DFT results

BaSnO3 (Imma) by LDA => enthalpy of formation -2.69 eV per atom
GaAl4P2As3 (I-4m2), -1.5% uniaxial strain along [110] by r2SCAN => theoretical band gap 1.69 eV
β-SrBr2 (Fm-3m) by PET-OMAD-S (machine-learned potential) => atomic volume 32.5 A^3/atom; vs experiment: SrBr2 (P4/n): volume = 32.08 Å³/atom (diffraction)
cubic MnZrF6 (Fm-3m), +1% biaxial strain in the (001) plane by r2SCAN (remark: doubtful: two programs disagree under PBEsol) => min. optical phonon freq. at Γ (imag. as negative) 29.23 cm⁻¹
GaIn3P2As2 (Amm2, #38), +2.25% [100]/[010] shear strain by PBEsol => min. optical phonon freq. at Γ (imag. as negative) 43.53 cm⁻¹
VSc3P4 (P3m1, #156) by r2SCAN => min. optical phonon freq. at Γ (imag. as negative) 120.1 cm⁻¹
Zr3GeO8 (P-43m, #215) by evGW0@r2SCAN => theoretical band gap 5.99 eV
ZnTiIrGa (F-43m) by PBEsol => electron effective mass 1.64 m_0